{"compound": "ordered Mg₀.₁₂₅Cd₀.₈₇₅O", "space_group": "P3m1", "method": "HSE06", "remark": "doubtful: it includes the strain energy of another functional's geometry", "formation energy per atom [eV per atom]": -1.23}
{"compound": "In₂Al₂P₃As", "space_group": "R3m", "system": "+3% biaxial strain in the (0001) plane", "method": "r²SCAN", "remark": "without LO-TO splitting", "highest optical phonon frequency at Γ [1/cm]": 433}
{"compound": "Ca4Si2Se7S", "space_group": "Pm", "system": "+1.6% biaxial strain in the (100) plane, other dimensions held", "method": "PBEsol0", "theoretical VBM–CBM gap [eV]": 4.00}
{"compound": "CaAuLiGe₂", "space_group": "I4̄m2", "method": "HSE06", "lowest zone-centre optic mode frequency (negative when imaginary) [1/cm]": 73.88}
{"compound": "Co₂TiSi₂", "space_group": "I4/mmm", "method": "r²SCAN", "ρ0λ along c [10⁻¹⁶ Ω m²]": 7.781}
{"compound": "Rb₄HIBr₂", "space_group": "P2/m", "method": "PBEsol", "formation energy per atom [eV per atom]": -1.35}
{"compound": "TiWMoIr", "space_group": "F4̄3m", "method": "LDA", "theoretical VBM–CBM gap [eV]": 0.00}
{"compound": "BaCaCu₂AsP", "space_group": "C2/m", "method": "optB86b-vdW", "density of states within about 0.4 eV of the Fermi energy [states/eV per atom]": 0.181}
{"compound": "PSCl", "space_group": "P3m1", "method": "HSE06+D3(BJ)", "theoretical VBM–CBM gap [eV]": 1.66}
{"compound": "Mn₃Mg₂STe₄", "space_group": "R3m", "method": "r²SCAN", "remark": "not the ground state", "volume per atom [Å^3/atom]": 30.6}
{"compound": "Ba2ZrPdO6", "space_group": "Fm-3m", "method": "r²SCAN", "remark": "doubtful", "average electron effective mass [m₀]": 0.38}
{"compound": "TiTa2SiC4", "space_group": "P3m1", "method": "HSE06", "lowest zone-centre optic mode frequency (negative when imaginary) [1/cm]": 66.76}
{"compound": "Sc₂Te₃ (scandium(III) telluride)", "space_group": "C2/c", "system": "at 2 GPa", "method": "PET-OMAD-S (machine-learned potential)", "remark": "without LO-TO splitting", "highest optical phonon frequency at Γ [1/cm]": 258}
{"compound": "H₂As₂ZrO₆", "space_group": "P3̄", "method": "SevenNet-0+D3(BJ) (machine-learned potential)", "G_Hill [GPa]": 22.07, "Young's modulus E in the Hill approximation [GPa]": 40.62, "C11 [GPa]": 62.38, "C12 [GPa]": -20.81, "C13 [GPa]": 1.05, "C33 [GPa]": 22.01}
{"compound": "TaPt₆Si₄", "space_group": "P6̄m2", "method": "mBEEF", "formation energy per atom [eV per atom]": -0.57}
{"compound": "Cu₂Al₃", "space_group": "P3̄m1", "method": "r²SCAN", "a-axis length [Å]": 4.101, "lattice parameter c [Å]": 4.991, "ρ [g/cm^3]": 4.751, "mean NN distance [Å]": 2.456, "minimum first-shell coordination distance d_min of Cu [Å]": 2.446, "d_max from Cu to its first coordination shell [Å]": 2.856, "experiment": "a = 4.106, c = 5.094 Å (powder)"}
{"compound": "Al₂S₃ (aluminium sulphide)", "space_group": "C2/m", "system": "-3% biaxial strain in the (001) plane", "method": "r2SCAN+D3(BJ)", "volume per atom [Å^3/atom]": 21.3}
{"compound": "TiAuAg₂", "space_group": "I4/mmm", "method": "PBEsol", "C12 [GPa]": 128.2, "C13 [GPa]": 129.1, "C33 [GPa]": 167.0, "C44 [GPa]": 79.53, "largest local magnetic moment (spin contribution) [μ_B]": 0.311, "unscreened plasma energy averaged over polarisation directions [eV]": 3.434}
{"compound": "In₂Al₂PBi₃", "space_group": "P3m1", "method": "PET-MAD-S 1.6 (machine-learned potential)", "formation energy per atom [eV per atom]": -0.08}
{"compound": "WV₄C₅", "space_group": "P6̄m2", "method": "LDA", "density of states within about 0.2 eV of the Fermi energy [states/eV per atom]": 0.919}
{"compound": "CsRb₂KH₄", "space_group": "P4/mmm", "method": "HSE06", "lowest zone-centre optic mode frequency (negative when imaginary) [1/cm]": 43.50}
{"compound": "Al₂TeSSe", "space_group": "Cc", "method": "SevenNet-l3i5 (machine-learned potential)", "formation energy per atom [eV per atom]": -0.76}
{"compound": "TlIn4Br5", "space_group": "Immm", "method": "r²SCAN", "max. Γ phonon freq. (computed cell) [1/cm]": 101.2}
{"compound": "Cd₂InBiO₆", "space_group": "R3", "method": "MACE-MPA-0 (machine-learned potential)", "C44 [GPa]": 48.10, "VRH Poisson's ratio": 0.334, "longitudinal sound speed in the polycrystalline material [km/s]": 5.011, "transverse elastic wave velocity in the polycrystal [km/s]": 2.501, "Debye temperature from elastic wave velocities [K]": 347.9}